Calculated properties

With LDA, we obtain for the (010) surface of BaAgBiTe3 in P21/m (9.0 Å film) a computed smallest direct gap of 1.077 eV. Calculations on Cl substituting for Br (1-fold site) in NbOBr3 in P-421m (1 in 24) with HSE06+D3 yield a lattice constant a of 11.85 Å, a lattice constant c of 3.909 Å, a mean distance from the doped site to its nearest neighbour of 2.272 Å and a change in volume per atom of -0.304 %. With LDA, we obtain for a neutral gallium vacancy (VGa) (site 4 of 5) in a sheet of InGa<sub>5</sub>TeSe<sub>5</sub> (supercell size: 36 atoms, reference: pure elements) (remark: doubtful: it includes the strain energy of another functional's geometry) a formation energy of 3.18 eV. Calculations on a neutral oxygen vacancy (VO) (site 6 of 6) in RbAuI<sub>4</sub>O<sub>12</sub> in P1 (36-atom supercell) with r²SCAN yield a computed widest gap near the Fermi level of 1.435 eV and a computed gap between filled and empty levels of 1.435 eV. As measured, undoped RbAuI4O12 (C2) has a band gap of 2.5 eV. With GAM, we obtain for a (100) slab of barium zincate in Pna2<sub>1</sub> (12.6 Å thick film) an electron affinity of 1.10 eV. Calculations on ZrUS2Se2 in Pmn21 with MACE-MPA-0 (machine-learned potential) yield a transverse speed of sound in a polycrystal of 2.340 km/s and an elastic Debye temperature of 286.5 K. With TM, we obtain for ordered BaCaCdAs<sub>0.5</sub>P<sub>0.5</sub>Bi in Cm (remark: doubtful: it includes the strain energy of another functional's geometry) an energy of mixing from BaCaCdAsBi and BaCaCdPBi in the Cmc21 structure of 0.631 meV/atom. With HISS, we obtain for a lead-on-titanium substitution (PbTi) (8-fold site) in D88 pentatitanium trisilicide (1 out of 30) a density of states within about 0.4 eV of the Fermi level of 0.401 states/eV per atom. Calculations on neutral nitrogen in an interstitial position (N<sub>i</sub>) in CrAu<sub>3</sub> in I4/mmm (32-atom supercell) with r²SCAN yield a largest shift of a host atom of 0.282 Å. With GGA-PBEsol, we obtain for Mn substituting for Ni (site 1 of 2) in BaNi4O8 in R-3m (1 in 8) a lattice constant a of 5.709 Å, a lattice constant c of 18.51 Å, a mean distance from the doped site to its 6 nearest neighbours of 1.886 Å and a change in volume per atom of -0.018 %. With SevenNet-0 (machine-learned potential), we obtain for an oxygen-on-carbon substitution (OC) (next to 3 Hf and 3 Nb) in HfTaNb<sub>2</sub>C<sub>4</sub> in R3m (1 out of 16) a substitution energy of -3.22 eV. With PET-OMat-S (machine-learned potential), we obtain for ordered Zr<sub>0.5</sub>Ti<sub>0.5</sub>NbN<sub>2</sub> in P3m1 a formation energy of -1.38 eV per atom. With HSE06, we obtain for a neutral O interstitial in VTaO4 in P2/c (24-atom cell) (remark: doubtful) a computed widest gap near the Fermi level of 1.650 eV. Calculations on a neutral mercury vacancy (VHg) (site 2 of 2) in CdHg<sub>2</sub>Zn<sub>3</sub>Te<sub>6</sub> in Cm (supercell size: 36 atoms, reference: pure elements) with N12 (remark: doubtful: it includes the strain energy of another functional's geometry) yield a formation energy of 1.82 eV. Calculations on a (110) slab of Ru<sub>2</sub>NiCu in P4/mmm (9.0 Å thick film) with GGA-PBEsol yield a work function of 4.94 eV. With HISS+SOC, we obtain for the (100) surface of Ag2SnS2Se in Cmc21 (6.1 Å film) an ionization potential of 6.79 eV. Calculations on Ba<sub>3</sub>Mg<sub>4</sub>Zn<sub>2</sub>Sb<sub>6</sub> in P31m with GAM yield a computed band gap of 0.60 eV. With rVV10, we obtain for MnPtSe<sub>4</sub> in C2/m (remark: not the ground state) a bulk modulus of 45 GPa. With HSE06, we obtain for Ba<sub>5</sub>ZnCd<sub>5</sub> in Amm2 a computed band gap of 0.00 eV. With GGA-PBEsol, we obtain for a (010) slab of CuPS in Pnma (7.1 Å thick film) a surface energy of 0.57 J/m². With HSE06, we obtain for PdPt<sub>2</sub>Zn<sub>2</sub>O<sub>8</sub> in C2 a computed band gap of 2.42 eV. With mBEEF, we obtain for a silver-on-manganese substitution (AgMn) in G-phase MnAl<sub>12</sub> (1 out of 4) a density of states within about 0.4 eV of the Fermi level of 0.301 states/eV per atom. Calculations on an atomically thin sheet of ordered TlOCl<sub>0.5</sub>Br<sub>0.5</sub> in Pmm2 (3-layer) with MS1 (remark: doubtful) yield an electron affinity of 7.02 eV. Calculations on a beryllium-on-aluminum substitution (BeAl) in Ta<sub>2</sub>AlC MAX phase in P6<sub>3</sub>/mmc (25% Be doping) with r2SCAN+SOC yield a density of states within about 0.4 eV of the Fermi level of 0.339 states/eV per atom.